According to DFT-PBEsol, delta-WN has a compression modulus of 407 GPa. Experimentally, it has a bulk modulus of 383 GPa.

According to revPBE0, Bi substituting for Se (Bi_Se) (site 4 of 4) in In₃GaTe₂Se₂ (P3m1) (1-in-12 replacement) (remark: doubtful: the k-mesh, or the interpolation on it, may be too coarse) has a calculated largest E_g near the Fermi energy of 0.289 eV, a calculated E_LUMO − E_HOMO of 0.289 eV, a net spin magnetisation per cell of 1 Bohr magnetons and a maximum spin magnetic moment on a single atom of 0.211 Bohr magnetons.

According to DFT-r2SCAN, a (100) slab of CaRuCoSi₂ (I-4m2) (film 8.0 angstroms in thickness) has a work function Φ of 4.2 eV.

According to BLYP, a (010) slab of Ni₃Sb₂As₂ (P2₁/c) (film 12.7 angstroms in thickness) has a work function Φ of 4.2 eV.

At the r²SCAN-L level, the neutral C self-interstitial (Cᵢ) in Ti₃Ta₃C₄Si₂ (P-3m1) (48-atom cell, chemical potentials of the pure elements) (remark: doubtful: it includes the strain energy of another functional's geometry) shows a formation energy E_f of 0.4 eV.

At the HSE12 level, Mg₃Be₃NiO₈ (C2/m) (remark: doubtful: the cell and its end members may not have kept one structure) shows an energy relative to the composition-weighted average of Mg₆NiO₈ and Be₆NiO₈ in their Fm-3m forms of 117.9 meV/atom.

According to DFT-r2SCAN, a neutral In antisite on the Sb site (In_Sb) (site 1 of 3) in In₃Al₄As₄Sb₃ (Cm) (42-atom cell, chemical potentials of the pure elements) has a formation energy E_f of 2.1 eV.

According to EAM (force field), MgAu₂AgAl₂ (P-3m1) has a lowest ω_opt(Γ) (< 0 if imaginary) of 43.49 cm^-1.